Calculated properties

With PBEsol, we obtain for BaCoAgIn2 (space group I4mm) a formation enthalpy of -0.07 eV/atom.

Calculations on carbon dioxide (space group P6_222) (at a pressure of 6 GPa) with LDA yield a cell volume per atom of 7.8 Å³/atom. In experiments on CO2 (Pa-3) at ambient pressure, the volume is 14.82 Å³/atom (150 K, diffraction).

Calculations on GaAlAsBi (space group Pmm2) (ε_[001] = +2%, uniaxial) with PBEsol0 (remark: doubtful: the k-mesh, or the interpolation on it, may be too coarse) yield a calculated smallest direct gap of 0.593 eV.

Calculations on VWO5 (space group I4mm) with WC yield a formation enthalpy of -2.22 eV/atom.